{"formula": "CsCu2I3", "sg": "Cmcm", "measured": "a = 10.548, b = 13.172, c = 6.097 Å (diffraction, on the paper's own axes)", "xc": "optB88-vdW", "lattice constant a [Å]": 9.999, "lattice constant b [Å]": 13.168, "lattice constant c [Å]": 6.351}
{"formula": "orthorhombic zinc germanium nitride", "measured": "a = 6.45, b = 5.462, c = 5.193 Å (ordered orthorhombic, wurtzite-derived, powder X-ray diffraction, on the paper's own axes)", "xc": "HSEsol", "lattice constant a [Å]": 5.411, "lattice constant b [Å]": 6.382, "lattice constant c [Å]": 5.145}
{"formula": "B2 PdAl", "sg": "Pm-3m", "measured": "a = 3.049 Å (CsCl type, phase stable above 1128 K)", "xc": "vdW-DF3-opt2", "lattice constant a [Å]": 3.058}
{"formula": "AlH3", "sg": "R-3c", "measured": "a = 4.449, c = 11.804 Å (α)", "xc": "vdW-DF2", "lattice constant a [Å]": 4.662, "lattice constant c [Å]": 11.850}
{"formula": "calcium ferrite-type strontium indate", "measured": "a = 9.809, b = 3.265, c = 11.449 Å (diffraction, on the paper's own axes)", "xc": "vdW-DF3-opt2", "lattice constant a [Å]": 9.854, "lattice constant b [Å]": 3.292, "lattice constant c [Å]": 11.551}
{"formula": "antimony telluroiodide", "sg": "No. 12", "measured": "a = 13.698, b = 4.229, c = 9.191 Å (monoclinic, single crystal, single-crystal XRD, on the paper's own axes)", "xc": "PBE+D3", "lattice constant a [Å]": 13.631, "lattice constant b [Å]": 4.212, "lattice constant c [Å]": 9.142, "cell angle β [degrees]": 128.44}
{"formula": "MgZn2-type Mn2Hf", "measured": "a = 5.007, c = 8.237 Å (MgZn2 type (C14))", "xc": "HSE06+D3", "lattice constant a [Å]": 5.283, "lattice constant c [Å]": 8.470}
{"formula": "α-vanadia", "measured": "a = 3.545, b = 11.498, c = 4.345 Å (diffraction, on the paper's own axes)", "xc": "rev-vdW-DF2", "lattice constant a [Å]": 3.546, "lattice constant b [Å]": 11.617, "lattice constant c [Å]": 4.350}
{"formula": "Ir2EuSi2", "sg": "No. 139", "measured": "a = 4.084, c = 10.111 Å (300 K, synchrotron powder diffraction)", "xc": "DFT (PBEsol)", "lattice constant a [Å]": 4.068, "lattice constant c [Å]": 10.073}
{"formula": "vacancy-ordered double perovskite rubidium hexabromotellurate", "measured": "a = 10.713 Å (X-ray diffraction)", "xc": "DFT (PBE)", "lattice constant a [Å]": 11.097}
{"formula": "hexagonal LaBr3", "sg": "P63/m", "measured": "a = 7.97, c = 4.51 Å (Y(OH)3 type)", "xc": "hybrid DFT (HSE06)", "lattice constant a [Å]": 8.080, "lattice constant c [Å]": 4.492}
{"formula": "KTP-type rubidium titanyl phosphate", "measured": "a = 12.963, b = 6.503, c = 10.562 Å (293 K, diffraction, on the paper's own axes)", "xc": "BEEF-vdW", "lattice constant a [Å]": 13.175, "lattice constant b [Å]": 6.622, "lattice constant c [Å]": 10.663}
{"formula": "α-Cs3Sb2Cl9", "sg": "P321", "measured": "a = 7.633, c = 9.345 Å (diffraction)", "xc": "DFT (PBE)", "lattice constant a [Å]": 7.856, "lattice constant c [Å]": 9.495}
{"formula": "3R-copper indium oxide", "measured": "a = 3.292, c = 17.388 Å (delafossite)", "xc": "AM05", "lattice constant a [Å]": 3.314, "lattice constant c [Å]": 17.286}
{"formula": "Ca2N", "sg": "R-3m", "measured": "a = 3.627, c = 18.972 Å (298 K, diffraction)", "xc": "rev-vdW-DF2", "lattice constant a [Å]": 3.573, "lattice constant c [Å]": 18.983}
{"formula": "niobium tin carbide MAX phase", "measured": "a = 3.239, c = 13.87 Å (211 MAX phase, hexagonal, powder, 300 K, synchrotron XRD)", "xc": "PBE+D3", "lattice constant a [Å]": 3.226, "lattice constant c [Å]": 13.782}